Simulation summary

DFT-PBEsol run on Sr2MnSnO6 [I4/m], +1.2% biaxial strain in the (001) plane finished: magnetic moment per atom = 0.30 μB per atom
r²SCAN+D3(BJ) run on VSe2 [#194], fixed VS2 cell finished: magnetic moment per atom = 0.31 μB per atom
TASK run on MnO [#186], fixed CdO cell finished: magnetic moment per atom = 2.50 μB per atom
DFT-PBEsol run on OsNaF6 [#148] finished: magnetic moment per atom = 0.38 μB per atom
DFT-r2SCAN run on Heusler Co2MnSb [Fm-3m] finished: magnetic moment per atom = 1.50 μB per atom
r²SCAN+SOC run on GaCr [#63] finished: magnetic moment per atom = 0.57 μB per atom
DFT-r2SCAN run on RhKF6 [#148], under 20 GPa finished: magnetic moment per atom = 0.25 μB per atom
DFT-HSE06 run on PbCoTi2 [#216] (remark: doubtful) finished: magnetic moment per atom = 0.75 μB per atom
DFT (LDA) run on Pt9FeMn2 [#164] finished: magnetic moment per atom = 1.04 μB per atom
TASK run on Na2MnO2 [P-3m1] finished: magnetic moment per atom = 0.86 μB per atom
DFT-PBEsol run on V2Mn3O8 [#2] finished: magnetic moment per atom = 1.15 μB per atom
DFT-PBEsol run on SnNi2MnN [#123] finished: magnetic moment per atom = 0.42 μB per atom
TPSS run on CuK2RbCsAs2 [#160] finished: magnetic moment per atom = 0.14 μB per atom
PBEsol+SOC run on GdAg2Si2 [I4/mmm] finished: magnetic moment per atom = 0.00 μB per atom
DFT-HSE06 run on CoFe2Si [#12] finished: magnetic moment per atom = 1.96 μB per atom; vs observed: CoFe2Si (F-43m): saturation moment per atom = 1.22 μB (polycrystal, 5 K, SQUID magnetometry at 5 T)
EV93 run on CuCl3 [C2/m] finished: magnetic moment per atom = 0.00 μB per atom
DFT-HSE06 run on Pt5Cr [#189] (remark: not the ground state) finished: magnetic moment per atom = 0.45 μB per atom
TM run on CuAl2-type FeGe2, uniaxial [001] strain of -0.8% finished: magnetic moment per atom = 0.44 μB per atom
DFT-PBEsol run on FeK2GeTe4 [#121], under uniaxial strain of +1% in the [001] direction, other dimensions fixed finished: magnetic moment per atom = 0.50 μB per atom
r²SCAN+SOC run on RuRbF6 [#166] finished: magnetic moment per atom = 0.37 μB per atom
WC run on GaPd2Mn [#225] finished: magnetic moment per atom = 1.02 μB per atom
DFT-PBEsol run on CrBa2O4 [#139] finished: magnetic moment per atom = 0.29 μB per atom
PBEsol+SOC run on Pd2Co3Fe [#10] finished: magnetic moment per atom = 1.43 μB per atom
PBEsol+SOC run on Pd7Fe [#225] finished: magnetic moment per atom = 0.66 μB per atom
DFT-HSE06 run on VAu3 [R-3m] finished: magnetic moment per atom = 0.81 μB per atom
DFT-HSE06 run on θ-MnN, (001) plane strained biaxially by +2.4%, remaining dimensions unchanged finished: magnetic moment per atom = 0.00 μB per atom
r²SCAN+D3(BJ)-ATM run on OsFrF6 [#166], ε_biax = +2% in the (10-10) plane finished: magnetic moment per atom = 0.38 μB per atom
revPBE0 run on RhLi3O4 [#65], ε_biax = -2% in the (010) plane finished: magnetic moment per atom = 0.00 μB per atom
DFT-r2SCAN run on AlGa2Mn3 [#65], sheared by +4.5% between the [010] and [001] axes finished: magnetic moment per atom = 1.39 μB per atom
DFT-PBEsol run on ErBa2PO6 [#225], uniaxial [110] strain of +1.6% finished: magnetic moment per atom = 0.30 μB per atom
DFT-HSE06 run on InFe2B2 [#65] finished: magnetic moment per atom = 0.00 μB per atom
DFT-r2SCAN run on GaCo4Y [#216], uniaxial [001] strain of -3% finished: magnetic moment per atom = 1.06 μB per atom; vs observed: unstrained GaCo4Y (alloy, P6/mmm): saturation moment per atom = 0.7167 μB (4 K, magnetisation to 9 T)